Computed values

PET-OMat-S (machine-learned potential) predicts that RhPt2Pd8 (C2/m) has a bulk modulus B0 of 179 GPa.
DFT-PBEsol predicts that MgCd2Sc6In3 (C2/m) has a bulk modulus B0 of 72 GPa.
PET-MAD-S 1.6 (machine-learned potential) predicts that CaAl2Te4 (I422) has a bulk modulus B0 of 29 GPa.
SevenNet-0 (machine-learned potential) gives La4CoSb2 (Cmmm) (remark: doubtful: it relaxed to a cell whose proportions differ from the given one's by over 8%) a bulk modulus B0 of 59 GPa.
DFT-r2SCAN gives Rh2AgAu3Zn6 (I4mm) a bulk modulus B0 of 140 GPa.
SevenNet-0 (machine-learned potential) gives BaCoSi2 (Pmmn) a bulk modulus B0 of 64 GPa.
DFT-r2SCAN gives YLuAu6 (Pmm2) a bulk modulus B0 of 117 GPa.
SevenNet-0 (machine-learned potential) predicts that BaSrMgGa2As4 (Cm) has a bulk modulus B0 of 41 GPa.
DFT-PBEsol predicts that Cd2STe (I-42d) has a bulk modulus B0 of 50 GPa.
PET-OMat-S (machine-learned potential) predicts that Cr3FeCo4 (Fmm2) has a bulk modulus B0 of 218 GPa.
EAM (force field) gives Zr5Fe4Co (P4/mmm) a bulk modulus B0 of 141 GPa.
DFT-PBEsol predicts that zincblende barium sulfide has a bulk modulus B0 of 30 GPa. In the lab, BaS (Fm-3m) shows a bulk modulus of 39.42 GPa (powder).